First-principles data

AuSn [Immm] | DFT-r2SCAN (remark: doubtful: it relaxed to a cell whose proportions differ from the given one's by over 8%) | volume: 23.0 Å³ per atom [experiment: AuSn (P63/mmc): volume = 22.35 Å³/atom (diffraction)]
BaCo6As2 [P4/mmm], +1.6% biaxial strain in the (001) plane | DFT-PBEsol | density of states within about 0.2 eV of the Fermi level: 1.078 states/eV per atom | spin polarisation near the Fermi level: -30.81 % | largest spin moment on one atom: 1.762 μB | mean in-plane stress, positive in tension: 1.093 GPa
Ba$_2$NiPdO$_6$ [R3] | DFT-r2SCAN | volume: 14.6 Å³ per atom
Sc$_4$RhLi$_2$Ga [R-3m] | DFT-PBEsol | density of states within about 0.2 eV of the Fermi level: 0.758 states/eV per atom
AgCuIn$_2$S$_4$ [C2] | DFT-PBEsol | volume: 22.3 Å³ per atom
Cs$_2$PtTeO$_6$ [P-3m1] | B3LYP | volume: 20.8 Å³ per atom
Sc$_4$Pt$_2$PdNi [R-3m] | PET-OMat-S (machine-learned potential) | elastic constant C44: 32.74 GPa | Poisson's ratio (Hill average): 0.362 | longitudinal speed of sound in a polycrystal: 4.446 km/s | transverse speed of sound in a polycrystal: 2.069 km/s | elastic Debye temperature: 266.9 K
Pu$_2$SOCl$_2$ [P-4m2] | DFT-r2SCAN | largest spin moment on one atom: 5.052 μB
Ru$_2$Cu$_3$PtAl$_6$ [P4/mmm] | DFT-r2SCAN | elastic constant C33: 214.8 GPa | elastic constant C44: 107.5 GPa | Poisson's ratio (Hill average): 0.304 | longitudinal speed of sound in a polycrystal: 5.902 km/s | transverse speed of sound in a polycrystal: 3.132 km/s | elastic Debye temperature: 439.5 K
C$_{10}$H$_8$Cl$_2$AuI$_2$N$_2$ [P-1] | r²SCAN+D3(BJ) | density: 3.266 g/cm³ | mean distance to the nearest neighbour: 1.365 Å | lattice constant a: 4.074 Å | lattice constant b: 8.431 Å | lattice constant c: 10.23 Å | mean distance from the Au site to its 2 nearest neighbours: 2.090 Å
Ba5Sb2OS [P4/mmm] | DFT-HSE06 | calculated smallest direct gap: 1.167 eV
CoSbTe [Pmn2$_1$] | DFT-PBEsol | volume: 20.3 Å³ per atom